compound	space group	system	expt.	method	result
SrLaSi4	No. 119	-	-	rMS-RPBEl	DOS within ~0.2 eV of EF 0.307 states/eV per atom
AgAlS2	P3m1	-2.4% biaxial strain in the (11-20) plane	unstrained AgAlS2 (P3m1): volume 18.14 Å³/atom (diffraction)	PBEsol	mean atomic volume 17.4 Å³/atom
Zr2CS MAX phase	P63/mmc	+1.5% biaxial strain in the (10-10) plane	-	HSE03	DOS within ~0.2 eV of EF 0.195 states/eV per atom
CaCd2Zn2Te5	No. 160	-	-	HSE06	theoretical Eg 1.57 eV